crystal; symmetry; system; method; remark; result; measured
ilmenite-type MgGeO3; R-3; -; AM05; -; "calculated largest eigenvalue gap in the neighborhood of the Fermi level 4.013 eV; calculated HOMO-LUMO energy gap ΔEHL 4.013 eV"; MgGeO3 (Pbca): optical gap = 5.68 eV (polycrystal, 295 K, diffuse reflectance)
strontium copper germanide SrCuGe; P2₁3, cubic; -; PBEsol; -; E_f -0.39 eV/atom; -
ordered Na₀.₅Li₀.₅BeP; P-3m1, trigonal; neutral vacant Na site, 54 atoms/cell; r2SCAN; -; "mean radial shift ⟨Δr⟩ of the defect's first neighbours (negative if inward) -0.003 Å; largest atomic shift in the host crystal 0.071 Å"; -
cesium silver selenide CsAgSe₄; P2₁2₁2₁, orthorhombic; neutral vacant Ag site, 24-atom simulation cell, with respect to the elemental phases; SCAN; doubtful: it includes the strain energy of another functional's geometry; formation enthalpy 1.04 eV; -
Ti-Co compound TiCo; Pnma, orthorhombic; (100) surface, 13.0 Å thick film; LDA; -; DOS near EF (about ±0.2 eV) 0.841 states/eV per atom; -
Ba₃InSe₄Cl; I4/mcm, tetragonal; neutral Li interstitial, 36 atoms/cell; r2SCAN; -; largest atomic shift in the host crystal 0.623 Å; -
hafnium selenide HfSe₂; R-3m, rhombohedral; -; LDA (VWN); -; calculated lowest direct bandgap 1.292 eV; HfSe2 (1T, P-3m1): smallest direct gap = 2.02 eV (reflectivity)
SrPd4In; F-43m; Au substituting for Pd, 1 in 16; PET-OMat-S (machine-learned potential); -; substitution energy -0.21 eV; -
Ag-Cu compound AgCu₂; I4/mmm, tetragonal; (101) surface, 10.6 Å thick film; r2SCAN+SOC; -; DOS near EF (about ±0.2 eV) 0.288 states/eV per atom; -
yttrium scandium indium nitride YSc₂InN; P4/mmm, tetragonal; neutral H interstitial, 30 atoms/cell; WC; -; DOS near EF (about ±0.4 eV) 0.464 states/eV per atom; -
magnesium cadmium telluride MgCd₅Te₆; P-4m2, tetragonal; P-for-Te substitution (site 1 of 3), substituted fraction x = 1/12; r2SCAN; -; "calculated largest eigenvalue gap in the neighborhood of the Fermi level 1.368 eV; calculated HOMO-LUMO energy gap ΔEHL 0.000 eV"; -
indium gallium telluride In₂GaTe₃; C2/m, monoclinic; -; PBEsol; -; DOS near EF (about ±0.4 eV) 0.419 states/eV per atom; -
scandium zinc silicide Sc₂Zn₃Si; Fmmm, orthorhombic; -; HISS; -; DOS near EF (about ±0.4 eV) 0.426 states/eV per atom; -
chalcopyrite CuGaSe₂; -; Pt-for-Cu substitution, dopant: Pt, 25%; vdW-DF3-opt2; -; calculated HOMO-LUMO energy gap ΔEHL 0.000 eV; -
barium gallium aluminum telluride BaGaAlTe₄; -; thin film exposing the (100) face, around 8 Å in thickness, indices relative to the ordered structure's axes, outermost Te exchanged for Se; r2SCAN; -; ionisation energy 5.77 eV; -
Ba-Mg-Ga compound BaMg₃Ga₂; P-1, triclinic; neutral vacant Mg site (next to 3 Ga and 6 Mg), 36-atom simulation cell, with respect to the elemental phases; AM05; doubtful: it includes the strain energy of another functional's geometry; formation enthalpy 1.34 eV; -